Simulation summary

1. S1 Se1 Sn2 (Pmc2<sub>1</sub>): optB86b-vdW mean atomic volume 25.8 Å³ per atom
2. La3 O3 Se1 (R-3), (10-11) surface plane: r2SCAN meta-GGA surface energy per unit area 0.82 J/m2
3. Zr6Sb2N (C2/m), (001) surface: r2SCAN meta-GGA surface energy per unit area 1.66 J/m2
4. A-site-ordered perovskite CaCu<sub>3</sub>Ru<sub>4</sub>O<sub>12</sub>, (411) surface plane: r2SCAN meta-GGA surface energy per unit area 1.57 J/m2
5. C1 Hf3 N2 (Immm): r2SCAN meta-GGA mass density 13.39 g/cc, cohesive energy 7.73 eV per atom, D(E<sub>F</sub>) 0.245 per eV per atom
6. Ce2 Cu1 Ga3 (P3m1): r2SCAN meta-GGA (remark: the magnetic order is undecided) maximum local moment m<sub>max</sub> 0.99 μ_B, spontaneous magnetization 0.00 T, absolute value of the spin polarization at E<sub>F</sub> 0.00 %, ferromagnetic stabilization energy relative to the lowest competing magnetic order -3 meV per magnetic atom
7. Cu1 Ge2 La1 Li1 (I-4m2), (103) surface plane: r2SCAN meta-GGA (remark: on the LiGe side of (103), N next to La, H to Ge and La) DFT-r2SCAN reaction barrier for NH<sub>3</sub> dissociation from the adsorbed molecular precursor 1.07 eV, activation barrier E<sub>a</sub> for dissociative adsorption of NH<sub>3</sub>(g) calculated with the r2SCAN functional 0.30 eV, r2SCAN transition-state energy for NH<sub>3</sub> dissociation 0.302 eV
8. Cs2Sn(NH2)6 (P-3): r2SCAN+rVV10 mass density 3.52 g/cc, E<sub>compound</sub> − E<sub>competing</sub> phases -21 meV per atom, cohesive energy 3.34 eV per atom
9. Er2 Se4 Sr1 (P2/m), (110) surface plane: r2SCAN+rVV10 surface energy per unit area 0.71 J/m2
10. SrMg5Al2 (Immm), (010) surface: r2SCAN meta-GGA surface energy per unit area 0.73 J/m2
11. Bi2 Pt1 Sr1 (P4/nmm): r2SCAN+rVV10 mean atomic volume 28.2 Å³ per atom
12. Ga2 N4 Sr3 (C2/c): an estimate of Ce³⁺'s light (PBEsol ΔSCF and a learned potential's force constants) estimated Stokes shift for trivalent cerium 0.20 eV, estimated FWHM of each of the two Ce³⁺ emission bands at room temperature 184 meV